Computed values

SevenNet-l3i5 (machine-learned potential) gives HgCuAl2O4 (#187) a lowest optical phonon at the zone centre (negative if imaginary) of 30.52 cm⁻¹.
PBEsol+U predicts that copper silver selenide (#63) (sheared by +3.6% between the [001] and [100] axes) has an energy relative to the unstrained cell of 0.944 meV/atom and a shear stress of 0.441 GPa.
MACE-MPA-0 (machine-learned potential) predicts that AuSbO2 (P3m1) has a lowest optical phonon at the zone centre (negative if imaginary) of 25.76 cm⁻¹.
LDA predicts that Nb2Si3C5 (#160) (at 4 GPa) has a calculated band gap of 0.00 eV.
PBEsol predicts that Si3Sb4 (#176) (uniaxial [1-100] strain of +3%, laterally clamped) has a mean distance to the nearest neighbour of 2.635 Å, a shortest distance from Si to its first shell of neighbours of 2.611 Å and a longest distance from Si to its first shell of neighbours of 2.685 Å.
PBEsol predicts that ordered W0.75Mo0.25O3 (#148) has an energy of formation of -2.16 eV/atom.
PBEsol gives ordered ZnS0.5Se0.5 (#115) an elastic constant C33 of 103.4 GPa, an elastic constant C44 of 36.55 GPa, a Poisson's ratio (Hill average) of 0.349, a longitudinal speed of sound in a polycrystal of 4.866 km/s, a transverse speed of sound in a polycrystal of 2.341 km/s and an elastic Debye temperature of 285.2 K.
mBJ predicts that In4SiO8 (#12) (at 1.5 GPa) has a calculated band gap of 3.17 eV.
LDA+U predicts that CoNiF4 (#65) (+3.6% (001) biaxial strain) (remark: doubtful: the cell isn't fully relaxed) has a largest spin moment on one atom of 2.695 μB, an energy relative to the unstrained cell of 2.174 meV/atom and a mean in-plane stress, positive in tension of 5.143 GPa.
non-SCC DFTB (tight binding) gives orthorhombic tridymite (silica) (#20) (+2% (001) biaxial strain) a lowest optical phonon at the zone centre (negative if imaginary) of 52.88 cm⁻¹.
LDA gives wurtzite aluminum nitride (#186) a mean electronic relative permittivity of 4.531, a long-wavelength refractive index (mean over directions) of 2.128 and a birefringence (extraordinary less ordinary index) of 0.051. When it is measured, the electronic permittivity is 4.6 and the refractive index is 2.15 (infrared).
PBE gives Fe9Pt2Ge (#65) (-1.5% uniaxial strain parallel to [100]) a net moment of 1.92 μB/atom.
PBE+U predicts that NaV6CuO12 (#3) has an energy of formation of -2.28 eV/atom.
LDA gives AuAlSe2 (#164) a volume of 19.2 Å³/atom.
MACE-MPA-0 (machine-learned potential) gives a 2D form of MoSSe a lowest optical phonon at the zone centre (negative if imaginary) of 184.6 cm⁻¹.
PET-MAD-S 1.6 (machine-learned potential) gives HAuO2 (#31) (remark: doubtful: the cell's symmetry or starting geometry may have kept it from a lower structure) a volume of 10.1 Å³/atom.
PBEsol gives rock-salt lanthanum monoselenide a density of 6.634 g/cm³, a mean distance to the nearest neighbour of 3.010 Å, a lattice constant a of 6.020 Å and a mean distance from the Se site to its 6 nearest neighbours of 3.010 Å. Experiment gives LaSe (Fm-3m) a = 6.063 Å (X-ray diffraction).
PBE gives YbNi2SiGe (#107) (sheared by +4.5% between the [100] and [001] axes) a mean distance to the nearest neighbour of 2.446 Å, a shortest distance from Si to its first shell of neighbours of 2.279 Å and a longest distance from Si to its first shell of neighbours of 2.527 Å.
PBEsol predicts that rutile ZnF2 (P42/mnm) (+0.8% uniaxial strain along [100]) (remark: without LO-TO splitting) has a top optical phonon of 505 cm-1. In the lab, unstrained ZnF2 (rutile, P42/mnm) shows a highest zone-centre phonon of 522 cm⁻¹ (B2g Raman).
PBEsol predicts that a 2D form of MoSnSe4 has a work function of 5.19 eV.
PBE gives ordered Sn0.25Ge0.75S (#6) (remark: doubtful: it includes the strain energy of another functional's geometry) an energy of formation of -0.31 eV/atom.
r2SCAN predicts that galena (lead sulfide) has a calculated smallest direct gap of 0.703 eV. When PbS (Fm-3m) is measured, the smallest direct gap is 0.41 eV (rocksalt, 300 K, direct).
r2SCAN predicts that a 2D form of PtPI has a calculated smallest direct gap of 1.703 eV.
AM05 gives ordered Sn0.5Ge0.5O2 (#113) a hole mass (harmonic mean over directions) of 1.493 m_e.